First-principles data

With PBEsol, we obtain for Ta2Nb2AsP3 (space group #8) (+1.2% (010) biaxial strain) a volume of 16.1 Å³/atom. With SCAN, we obtain for Ga4P3As (space group Cm) a theoretical smallest direct gap of 1.556 eV. With SevenNet-l3i5 (machine-learned potential), we obtain for Cd4Ga2O7 (space group #194) a volume of 14.3 Å³/atom. Calculations on CaTiO2S (space group #123) with r2SCAN yield a lattice constant a of 3.872 Å, a lattice constant c of 4.922 Å, a density of 3.420 g/cm³ and a mean distance to the nearest neighbour of 2.202 Å. Calculations on ordered Ga0.8Al0.2As (space group #8) with PET-MAD-S 1.6+D3(BJ) (machine-learned potential) yield a volume of 22.5 Å³/atom. With PBEsol, we obtain for ilmenite-type ZnTiO3 (-2.4% (11-20) biaxial strain) a lattice constant c of 13.50 Å, a density of 5.378 g/cm³, a mean distance to the nearest neighbour of 1.887 Å, a shortest distance from Ti to its first shell of neighbours of 1.852 Å, a longest distance from Ti to its first shell of neighbours of 2.072 Å and a strain normal to the (11-20) plane of 2.134 %. In experiments on unstrained ZnTiO3 (R-3), a = 5.078, c = 13.924 Å (single crystal, single-crystal X-ray diffraction). In experiments on unstrained ZnTiO3 (R-3), the density is 5.16 g/cm³. Calculations on InAlN2 (space group R3m) with LDA yield a hole mass (harmonic mean over directions) of 0.344 m_e. With PW91, we obtain for AlSb a bulk modulus of 50 GPa. As measured, it has a bulk modulus of 59 GPa (zincblende). With PBE, we obtain for La2YAl3O9 (space group #65) (-1.6% (001) biaxial strain) a volume of 10.6 Å³/atom. With PBE+U, we obtain for NdV4Mn3O12 (space group #12) a lattice constant a of 10.68 Å, a lattice constant b of 7.665 Å, a lattice constant c of 7.528 Å and a β of the conventional cell of 134.8 °. Calculations on K2TeCl6 (space group #225) (at a pressure of 1 GPa) with r2SCAN yield a volume of 27.7 Å³/atom. In the lab, K2TeCl6 (Fm-3m) at ambient pressure shows a volume of 28.96 Å³/atom (diffraction). With AM05, we obtain for PtTa4C4Sn (space group #156) (remark: doubtful: it includes the strain energy of another functional's geometry) an energy of formation of 0.16 eV/atom. With PBEsol, we obtain for NbMo2CN2 (space group #187) (-0.5% (11-20) biaxial strain) a volume of 10.1 Å³/atom. Calculations on Sr2ScSbO6 (space group #87) with PBE yield a density of 5.412 g/cm³, a mean distance to the nearest neighbour of 2.141 Å, a lattice constant a of 5.720 Å, a lattice constant c of 8.212 Å and a mean distance from the Sc site to its 6 nearest neighbours of 2.104 Å. Experimentally, Sr2ScSbO6 (tetragonal) has a density of 5.49 g/cm³. Calculations on a sheet of CuBr with PBEsol yield a mean in-plane Young's modulus of the sheet of 26.46 N/m. With PBE, we obtain for YScIn2Al2N6 (space group P3m1) (+1% uniaxial strain along [0001]) a theoretical band gap of 1.45 eV.